DFT results

monoclinic ordered In0.5Ga0.5AlO3 (Cm)
functional: r²SCAN+D3(BJ)
remark: doubtful: it includes the strain energy of another functional's geometry
E_form: -2.55 eV atom⁻¹

tetragonal Cu-Al compound Cu5Al4 (I4/mmm)
functional: r2SCAN
mean density of states in a window of roughly ±0.2 eV centred on E_F: 0.300 states/eV per atom

orthorhombic ordered Hf0.5Ti0.5NiSi (Amm2)
functional: PBEsol
cell volume per atom: 14.2 Å3/atom

monoclinic tungsten phosphide (WP2) (C2/m)
functional: r2SCAN
cell volume per atom: 14.7 Å3/atom
experimental value: volume = 14.60 Å³/atom (diffraction)